DFT results

CoAg2Cu (space group Pmm2), at 3 GPa
functional: SevenNet-0 (machine-learned potential)
average volume per atom: 15 Å³/atom

Pb2GeSn (space group P3m1)
functional: DFT (PBE)
average volume per atom: 36 Å³/atom

strontium zirconate (space group Imma)
functional: PET-OMat-S (machine-learned potential)
average volume per atom: 16 Å³/atom
expt.: SrZrO3 (Pnma): volume = 13.79 Å³/atom (diffraction)

Hf2Zr3O10 (space group R-3m), biaxially strained by -1.5% in the (11-20) plane
functional: DFT (PBE)
average volume per atom: 11 Å³/atom

InGaSe2 (space group P3m1), +1.5% biaxial strain in the (0001) plane
functional: PET-OMAD-S+D3(BJ) (machine-learned potential)
average volume per atom: 26 Å³/atom

B8 magnesium telluride
functional: SevenNet-0+D3(BJ) (machine-learned potential)
average volume per atom: 26 Å³/atom
expt.: MgTe (P63mc): volume = 32.42 Å³/atom (diffraction)

Zr2CN (space group P4/mmm)
functional: PET-OMAD-S (machine-learned potential)
average volume per atom: 12 Å³/atom

BaCr4Bi12 (space group Immm)
functional: DFT (PBE)
average volume per atom: 30 Å³/atom

Ca2ScNbO6 (space group P4/mmm)
functional: SevenNet-0+D3(BJ) (machine-learned potential)
average volume per atom: 13 Å³/atom

silica (space group Fddd)
functional: rigid-ion Morse (force field)
average volume per atom: 14 Å³/atom
expt.: SiO2 (P3121): volume = 12.56 Å³/atom (diffraction)

Cs2Ni3P2I2 (space group Fmm2), at 0.5 GPa
functional: PET-OMAD-S+D3(BJ) (machine-learned potential)
remark: doubtful: it relaxed to a cell whose proportions differ from the given one's by over 8%
average volume per atom: 25 Å³/atom

LiCu (space group R-3m)
functional: DFT (PBEsol)
average volume per atom: 12 Å³/atom